compound  symmetry  theory  result  measured
PtHfO4  Cmmm  HSE  calculated minimum direct band gap 2.22 eV  -
Y3Ga5O12  Ia-3d  HSE  calculated minimum direct band gap 5.35 eV  optical gap = 5.93 eV (8 K, host exciton peak)
Cu2RhSe4Si  #121  HSE  calculated minimum direct band gap 1.01 eV; calculated density 5.53 g cm⁻³; E_compound − E_competing phases 174 meV per atom  -
SiTeS  P21/c  HSE  calculated minimum direct band gap 2.75 eV; calculated Eg (with SOC) 2.64 eV  -
AlCdCsTe3  #20  HSE  calculated minimum direct band gap 2.74 eV; calculated Eg (with SOC) 2.39 eV  -
CaGeN2  #122  HSE  calculated minimum direct band gap 4.03 eV; calculated Eg (with SOC) 4.03 eV  -
Cu4SiP8  I41/a  HSE  calculated minimum direct band gap 2.09 eV; calculated density 4.12 g cm⁻³; E_compound − E_competing phases 2 meV per atom  -
CuIn3Se5  #6  HSE  calculated minimum direct band gap 1.02 eV; calculated Eg (with SOC) 0.95 eV  CuIn3Se5 (ordered vacancy compound): band gap = 1.21 eV
AsRbS3  #71  HSE  calculated minimum direct band gap 2.25 eV  -
Cr3O5Rb  #12  HSE  calculated minimum direct band gap 4.20 eV  -
IrSiP  Pmn21  HSE  calculated minimum direct band gap 1.15 eV; calculated Eg (with SOC) 0.43 eV  -
BaSe2Te  #113  HSE  calculated minimum direct band gap 1.85 eV; calculated Eg (with SOC) 1.81 eV  -